Simulation summary

DFT (PBEsol) gives AlMn<sub>5</sub>Si<sub>4</sub> (P4/mmm, #123) (remark: doubtful: it relaxed to a cell whose proportions differ from the given one's by over 8%) a volume of 11.0 Å³ per atom.

PET-OMat-S (machine-learned potential) gives Ga<sub>3</sub>Ru<sub>8</sub>V<sub>4</sub>Si (Pmmm, #47) a volume of 13.5 Å³ per atom.

PET-OMAD-S (machine-learned potential) predicts that Ga<sub>5</sub>Sc<sub>4</sub>La (P4/mmm, #123) has a volume of 19.4 Å³ per atom.

As measured, unstrained CuInS2 (I-42d) has a volume of 21.20 Å³/atom (diffraction). MS2 gives CuAu-ordered copper indium sulfide (P-4m2, #115) (uniaxial [110] strain of +1%) a volume of 21.3 Å³ per atom.

When Ti2N (P42/mnm) is measured, the volume is 12.37 Å³/atom (diffraction). DFT (r2SCAN) predicts that ε-dititanium nitride (P4<sub>2</sub>/mnm, #136) has a volume of 12.3 Å³ per atom.

PET-OMat-S (machine-learned potential) gives Ti8Fe3Ag (P4/mmm) a volume of 15.0 Å³ per atom.

DFT (PBEsol) predicts that Re<sub>4</sub>Ti<sub>3</sub>Si (Pmmm, #47) has a volume of 14.3 Å³ per atom.

In experiments on BaSiF6 (R-3m), the volume is 13.08 Å³/atom (diffraction). DFT (PBEsol) gives BaSiF<sub>6</sub> (barium hexafluorosilicate) (R-3, #148) a volume of 14.0 Å³ per atom.

DFT (r2SCAN) gives Al<sub>3</sub>In<sub>2</sub>AsP<sub>4</sub> (R3m, #160) ((0001) plane strained biaxially by +0.8%) a volume of 23.3 Å³ per atom.

rVV10 gives ZrCr2Se8 (P-3m1) a volume of 27.0 Å³ per atom.

EAM (force field) gives Au<sub>2</sub>Ag<sub>5</sub> (I4/mmm, #139) ((100) plane strained biaxially by +1%) a volume of 17.2 Å³ per atom.

rev-vdW-DF2 predicts that MgSn5O6 (P4mm) (at 4.5 GPa) has a volume of 15.8 Å³ per atom.